Cs2RbAlCl6 [Fm-3m], anion: Cl by r2SCAN+rVV10 => hydrolysis energy (forming HCl) -0.24 eV per H₂O
tetragonal TlS [I4/mcm] by r2SCAN => heat of formation -0.33 eV atom⁻¹; vs lab value: formation enthalpy = -52.72 kJ/mol, or -0.2732 eV/atom (298 K)
Ca1 P2 Pt2 Sr1 [#164] by r2SCAN+rVV10 => photon-energy span of the hyperbolic band 0.98 eV, metric chroma (C*) 14, L* colour parameter 81, a* (redness/greenness) -2, CIELAB b* 14, smallest principal plasma frequency ħω_p 1.11 eV
Bi1 Te6 Y1 [#38] by r2SCAN+rVV10 => magnetization M 0.00 Bohr magnetons per atom
Rb2TlSn3F9 [P3c1] by r2SCAN => magnetization M 0.00 Bohr magnetons per atom
Cs2Te2Br [I4/mmm] by PBEsol => magnetization M 0.00 Bohr magnetons per atom
F1 I2 In1 [#87] by r2SCAN+rVV10 => magnetization M 0.00 Bohr magnetons per atom
H1 Mg1 Pd1 [#198] by phonons alone in PBEsol, at 300 K => electron λ_mfp(300 K) 22.3 nm
Ba3 Ca1 Cl6 O1 [#186] by r2SCAN+rVV10 => static ε_r 8.5
Br1 K1 O3 [#160] by HSE06 => calculated E_gap 5.19 eV
Cs2 F6 Ga1 Li1 [#160] by r2SCAN => volume per atom 16.0 Å3/atom; vs lab value: Cs2 F6 Ga1 Li1 (P-3m1): volume = 17.20 Å³/atom (diffraction)
Ga1 Pd2 Sb1 [#31] by r2SCAN => heat of formation -0.51 eV atom⁻¹
Li5 Mg1 Si2 [#115] by r2SCAN => E_hull (compound itself excluded from the hull) 23 meV per atom, DOS at E_F 0.26 per eV per atom
KLiWO4 [Cc] by r2SCAN => density ρ 4.16 g/cm^3, E_hull (compound itself excluded from the hull) -1 meV per atom, cohesive energy per atom 5.51 eV atom⁻¹
Be1 C4 N4 Se4 Zn1 [#4] by r2SCAN => density ρ 2.54 g/cm^3, E_hull (compound itself excluded from the hull) 344 meV per atom, cohesive energy per atom 4.59 eV atom⁻¹
Al1 Ba2 F2 Ge1 [#194] by r2SCAN+rVV10 => width of the transparency window above the lowest plasmon 0.43 eV, photon-energy span of the hyperbolic band 0.50 eV, metric chroma (C*) 19, L* colour parameter 61, a* (redness/greenness) 5, CIELAB b* -18